gallium aluminum antimonide GaAl₂Sb₃ (P3m1)
functional: PBEsol
shear modulus (VRH average): 29.56 GPa
aggregate Young's modulus Y (VRH): 74.83 GPa
single-crystal elastic constant C11: 97.87 GPa
single-crystal elastic constant C12: 33.74 GPa
single-crystal elastic constant C13: 28.05 GPa

Sr-Pd-Ga compound SrPd₂Ga₂ (I4/mmm)
functional: MACE-MPA-0 (machine-learned potential)
shear modulus (VRH average): 21.60 GPa
aggregate Young's modulus Y (VRH): 57.61 GPa
single-crystal elastic constant C11: 93.52 GPa
single-crystal elastic constant C12: 29.16 GPa
single-crystal elastic constant C13: 48.31 GPa
single-crystal elastic constant C33: 80.62 GPa

Si₃CO₈ (C2)
functional: SevenNet-0 (machine-learned potential)
shear modulus (VRH average): 47.74 GPa
aggregate Young's modulus Y (VRH): 93.66 GPa
Poisson's ratio νH in the Hill approximation: -0.019
polycrystalline longitudinal sound velocity: 6.118 km s⁻¹
polycrystalline transverse sound velocity: 4.367 km s⁻¹
Debye temperature ΘD from the average sound velocity: 608.2 K

Cu-Au compound Cu₃Au₅ (I4/mmm)
functional: MACE-MPA-0 (machine-learned potential)
shear modulus (VRH average): 32.18 GPa
aggregate Young's modulus Y (VRH): 89.36 GPa
single-crystal elastic constant C11: 171.8 GPa
single-crystal elastic constant C12: 104.7 GPa
single-crystal elastic constant C13: 124.1 GPa
single-crystal elastic constant C33: 153.6 GPa

V₂PtP₂Br₂ (C2/m)
functional: SevenNet-l3i5 (machine-learned potential)
shear modulus (VRH average): 33.13 GPa
aggregate Young's modulus Y (VRH): 87.83 GPa

Ti₄C₃N (Pm3̄m)
functional: SevenNet-0 (machine-learned potential)
shear modulus (VRH average): 157.4 GPa
aggregate Young's modulus Y (VRH): 395.8 GPa
single-crystal elastic constant C11: 524.7 GPa
single-crystal elastic constant C12: 145.6 GPa
single-crystal elastic constant C44: 138.9 GPa

ordered In₀.₂Ga₀.₈As (I4̄m2)
functional: PBEsol
shear modulus (VRH average): 38.47 GPa
aggregate Young's modulus Y (VRH): 96.65 GPa
single-crystal elastic constant C11: 124.3 GPa
single-crystal elastic constant C12: 24.75 GPa
single-crystal elastic constant C13: 48.46 GPa
single-crystal elastic constant C33: 102.7 GPa

Na3AuO (Pm-3m)
functional: SevenNet-0 (machine-learned potential)
shear modulus (VRH average): 19.80 GPa
aggregate Young's modulus Y (VRH): 49.49 GPa
single-crystal elastic constant C11: 63.33 GPa
single-crystal elastic constant C12: 17.70 GPa
single-crystal elastic constant C44: 18.02 GPa
Poisson's ratio νH in the Hill approximation: 0.249

face-centered cubic cobalt metal
functional: SevenNet-l3i5 (machine-learned potential)
shear modulus (VRH average): 63.02 GPa
aggregate Young's modulus Y (VRH): 156.1 GPa
single-crystal elastic constant C11: 131.9 GPa
single-crystal elastic constant C12: 83.30 GPa
single-crystal elastic constant C44: 116.8 GPa
Poisson's ratio νH in the Hill approximation: 0.238
observed: Young's modulus 199.7 GPa (β (fcc), 298 K), C11 225 GPa (298 K), C12 160 GPa (298 K), C44 92 GPa (298 K), Poisson's ratio 0.337 (β (fcc), 298 K); Co (P63/mmc): shear modulus 75 GPa

Ni5CuAl6 (Cmmm)
functional: MACE-MPA-0 (machine-learned potential)
shear modulus (VRH average): 64.49 GPa
aggregate Young's modulus Y (VRH): 171.1 GPa
Poisson's ratio νH in the Hill approximation: 0.327
polycrystalline longitudinal sound velocity: 6.507 km s⁻¹
polycrystalline transverse sound velocity: 3.301 km s⁻¹
Debye temperature ΘD from the average sound velocity: 479.4 K

Zn₃S₂Se (C222)
functional: MACE-MPA-0+D3(BJ) (machine-learned potential)
shear modulus (VRH average): 34.09 GPa
aggregate Young's modulus Y (VRH): 89.13 GPa
Poisson's ratio νH in the Hill approximation: 0.307
polycrystalline longitudinal sound velocity: 4.934 km s⁻¹
polycrystalline transverse sound velocity: 2.603 km s⁻¹
Debye temperature ΘD from the average sound velocity: 326.7 K

hafnium zirconium nickel silicide HfZrNi₂Si₄ (Pm)
functional: PET-OMat-S (machine-learned potential)
shear modulus (VRH average): 59.18 GPa
aggregate Young's modulus Y (VRH): 155.7 GPa